{"compound": "NiRu", "space_group": "P4/mmm, No. 123", "method": "GGA-PBE", "volumetric mass density [g/cm³]": 10.72, "mean distance to the closest neighbouring atom [Å]": 2.589, "cell parameter a [Å]": 2.589, "unit-cell parameter c [Å]": 3.693, "average distance from the Ru site to its 12 nearest neighbors [Å]": 2.597}
{"compound": "PbZn2SeTe2", "space_group": "Cm, No. 8", "method": "r²SCAN", "calculated band gap [eV]": 0.72}
{"compound": "GeSi2N4", "space_group": "Cc, No. 9", "system": "+2% biaxial strain in the (001) plane", "method": "GGA-PBEsol", "mean atomic volume [Å3/atom]": 10.5}
{"compound": "Ge2Bi2Te5", "space_group": "Cm, No. 8", "system": "+0.75% uniaxial strain along [100]", "method": "HSE06@PBE", "calculated band gap [eV]": 0.43}
{"compound": "B4N3As", "space_group": "Pmm2, No. 25", "system": "-0.5% biaxial strain in the (100) plane", "method": "GGA-PBEsol", "longest center-to-vertex distance in the B coordination polyhedron [Å]": 1.669, "lattice strain perpendicular to the (100) planes [%]": 0.249}
{"compound": "SrC2", "space_group": "I4/mmm, No. 139", "system": "on the lattice of CaC2", "method": "HSE06@PBE", "calculated Eg (direct) [eV]": 3.140}
{"compound": "InGaP2", "space_group": "P-4m2, No. 115", "system": "on the lattice of InGaAs2", "method": "GGA-PBEsol", "bulk modulus [GPa]": 42}
{"compound": "HgZn2SeTe2", "space_group": "P3m1, No. 156", "method": "Stillinger-Weber (force field)", "elastic constant C44 [GPa]": 20.86, "Poisson's ratio (Voigt–Reuss–Hill average)": 0.338, "longitudinal wave velocity of the polycrystalline aggregate [km/s]": 3.534, "transverse wave speed cT in a polycrystalline solid [km/s]": 1.749, "ΘD (elastic) [K]": 192.7}
{"compound": "wurtzite InN", "space_group": "P63mc", "system": "+1.5% biaxial strain in the (10-10) plane, other dimensions held", "method": "GGA-PBE", "E_strain [meV per atom]": 5.605, "average in-plane stress (tensile positive) [GPa]": 3.938}
{"compound": "La3Pb", "space_group": "Pm-3m", "method": "LDA", "Poisson's ratio (Voigt–Reuss–Hill average)": 0.287, "longitudinal wave velocity of the polycrystalline aggregate [km/s]": 3.096, "transverse wave speed cT in a polycrystalline solid [km/s]": 1.691, "ΘD (elastic) [K]": 179.0}
{"compound": "γ-Si3N4", "space_group": "Fd-3m, No. 227", "observed": "formation enthalpy = -776 kJ/mol (powder, oxide melt drop solution calorimetry)", "method": "LAK", "remark": "doubtful: it includes the strain energy of another functional's geometry", "ΔEf [eV atom⁻¹]": -1.04}
{"compound": "Sn2Se3Te", "space_group": "P3m1, No. 156", "system": "on the lattice of Mo2Se3Te", "method": "LDA", "DOS within ~0.2 eV of EF [states/eV per atom]": 0.566}
{"compound": "wurtzite AlN", "system": "+1.5% biaxial strain in the (0001) plane", "observed": "unstrained AlN (P63mc): electronic permittivity = 4.6", "method": "GGA-PBE", "lowest zone-center optical phonon frequency (negative if imaginary) [cm^-1]": 242.2, "one-third of the trace of the high-frequency dielectric tensor": 4.587}
{"compound": "Sn3TlN", "space_group": "Pm-3m", "method": "GGA-PBE", "DOS within ~0.2 eV of EF [states/eV per atom]": 0.589}
{"compound": "Mn2GaAl", "space_group": "Pmmm, No. 47", "system": "spins alternating (001) planes", "method": "LDA", "DOS within ~0.4 eV of EF [states/eV per atom]": 0.927, "largest local magnetic moment (spin contribution) [μB]": 2.801}
{"compound": "rock-salt YN", "space_group": "Fm-3m", "observed": "volume = 14.50 Å³/atom (diffraction)", "method": "LAK", "mean atomic volume [Å3/atom]": 15.1}
{"compound": "In2AsSb", "space_group": "P3m1", "system": "at 1.5 GPa", "method": "r²SCAN", "remark": "without LO-TO splitting", "highest optical phonon frequency at Γ [cm^-1]": 212}
{"compound": "TaTiWMo", "space_group": "Pmmn, No. 59", "system": "+3% uniaxial strain along [100]", "method": "EAM (force field)", "mean atomic volume [Å3/atom]": 16.9}
{"compound": "BaSr2Hf3O9", "space_group": "P4/mmm", "method": "GGA-PBEsol", "mean atomic volume [Å3/atom]": 13.9}
{"compound": "Pt2NiAg2Cu7", "space_group": "Pmm2, No. 25", "method": "r²SCAN", "calculated band gap [eV]": 0.00}
{"compound": "In2O3", "space_group": "R-3c, No. 167", "system": "at 15 GPa", "observed": "In2O3 (R-3c) at ambient pressure: volume = 12.61 Å³/atom (diffraction)", "method": "LDA", "mean atomic volume [Å3/atom]": 11.7}
{"compound": "Ge2BiGaTe5", "space_group": "P3m1, No. 156", "system": "+3% uniaxial strain along [1-100]", "method": "r2SCAN+rVV10", "cell parameter a [Å]": 4.240, "unit-cell parameter c [Å]": 17.45, "volumetric mass density [g/cm³]": 6.644}
{"compound": "Cu2NiSe3", "space_group": "P-6m2, No. 187", "system": "at 4.5 GPa", "method": "GGA-PBE", "volumetric change [%]": -5.505}
{"compound": "ZrV2H4", "space_group": "I4_1/a, No. 88", "method": "GGA-PBE", "DOS within ~0.4 eV of EF [states/eV per atom]": 0.512}